Computed values

| formula | symmetry | case | functional | remark | result | experiment |
|---|---|---|---|---|---|---|
| Pca2_1 Bi2MoO6 (120)/Cm ScAl3N4 (010) [wurtzite (11-20)] interface | - | - | r2SCAN+rVV10 | - | work of separation 1.64 J/m²; shortest distance across 1.79 Å; interface dipole 0.141 eV | - |
| FeGa3 | P42/mnm | - | r2SCAN | - | formation energy -0.1 eV/atom | formation enthalpy = -99.2 kJ/mol (powder, 298 K, direct synthesis calorimetry) |
| Fm-3m LaN (100)/I-4 Cu2ZnSnS4 (001) interface, lattice match 2 | - | - | r2SCAN+rVV10 | - | shortest distance across 1.95 Å | - |
| P6_3/mmc Ti (10-10)/R-3m PtCoO2 (01-12) interface | - | - | r2SCAN+rVV10 | - | work of separation 4.76 J/m²; shortest distance across 1.97 Å; contact potential -1.07 eV | - |
| F-43m ZnSe (110)/I-42d CdSnP2 (110) heterojunction | - | - | r2SCAN+rVV10 with HSE06 band edges | - | valence offset (film less substrate) -0.467 eV; conduction offset (film less substrate) 0.676 eV | - |
| P6_3/mmc Ti2GaN (0001)/Fm-3m Cu (111) interface | - | - | r2SCAN+rVV10 | - | work of separation 4.38 J/m²; shortest distance across 2.46 Å; contact potential -0.0484 eV | - |
| junction between KTaO3 and K0.5Na0.5Ta0.25Sb0.75O3 (substrate: SrTiO3(001)) | - | - | a dielectric-dependent hybrid+SOC | this method failed a lab check: barrier for electrons | electron barrier from the first layer into the second -0.299 eV | - |
| Im-3 IrP3(100) on Pm-3m BaZrO3(100) | - | - | r2SCAN+rVV10 with HSE06 band edges | - | valence offset (film less substrate) 3.61 eV; conduction offset (film less substrate) -0.373 eV | - |
| Fm-3m Co2MnSi (111)/P-3m1 La2O2S (0001) interface | - | - | r2SCAN+rVV10 | - | shortest distance across 1.83 Å; interface dipole 1.40 eV | - |
| P-6m2 LiPd (10-10)/R3m CsGeI3 (11-20) interface, lattice match 2 | - | - | r2SCAN+rVV10 | - | shortest distance across 2.35 Å; interface dipole -0.0362 eV | - |
| Fd-3m ZnGa2O4 (110)/R-3m LiCoO2 (10-14) heterojunction | - | - | r2SCAN+rVV10 with HSE06 band edges | - | valence offset (film less substrate) -1.24 eV; conduction offset (film less substrate) -1.07 eV | - |
| P-4m2 InGaP2 (001) [zincblende (100)]/I-42d CuBS2 (110) interface | - | - | r2SCAN+rVV10 | - | work of separation 0.434 J/m²; shortest distance across 2.23 Å; interface dipole -0.0289 eV | - |
| P6_3/mmc MoS2 (0001)/Immm RbO (013) interface | - | - | r2SCAN+rVV10 | - | work of separation 0.337 J/m²; shortest distance across 3.24 Å; interface dipole 3.57 eV | - |
| cubic Sr3MgO | #221 | - | r2SCAN | - | shear modulus 19 GPa; Young's modulus 47 GPa | - |
| Fm-3m Ag (110)/Pnma PbBi2S4 (100) interface | - | - | r2SCAN+rVV10 | this method failed a lab check: work of separation | work of separation 0.977 J/m² | - |
| Pnma SrZrO3 (010)/P-3m1 BaMg2Sb2 (0001) interface | - | - | r2SCAN+rVV10 | - | work of separation 1.25 J/m²; shortest distance across 1.95 Å; interface dipole -2.73 eV | - |
| Pm-3m NiAl (110)/Fm-3m Au (111) interface, lattice match 3 | - | - | r2SCAN+rVV10 | - | work of separation 2.93 J/m²; shortest distance across 2.54 Å; contact potential -0.235 eV | - |
| Pnma Ca2Si(001) on Pnma Ca2Ge(001) | - | - | r2SCAN+rVV10 | - | work of separation 1.67 J/m²; shortest distance across 2.97 Å; interface dipole -0.0433 eV | - |
| Fm-3m ScSe (100)/Fm-3m Au (100) interface | - | - | r2SCAN+rVV10 | - | work of separation 1.77 J/m²; shortest distance across 2.63 Å; contact potential -2.14 eV | - |
| tetragonal SrCu2O2 | #141 | (100) facet | r2SCAN | - | ionization energy 3.8 eV | - |
| Pnma PdGe(101) on P63/mmc Ti2AlN(0001) | - | - | r2SCAN+rVV10 | - | work of separation 4.13 J/m²; shortest distance across 2.50 Å; contact potential -0.0569 eV | - |
| chalcopyrite cadmium tin phosphide | #122 | - | HSE06 with spin-orbit coupling where it matters, at 300 K | - | density-of-states mass of the holes in HSE06 0.43 mₑ | - |
| P6_3/mmc Ti2AlC (0001)/Pm-3m Sr3SnO (100) interface | - | - | r2SCAN+rVV10 | - | work of separation 2.04 J/m²; shortest distance across 2.90 Å; contact potential 1.47 eV | - |
| Fm-3m Fe3Si (110)/Pm-3m PaIr3 (110) interface | - | - | r2SCAN+rVV10 | - | work of separation 4.96 J/m²; shortest distance across 2.49 Å; contact potential 0.264 eV | - |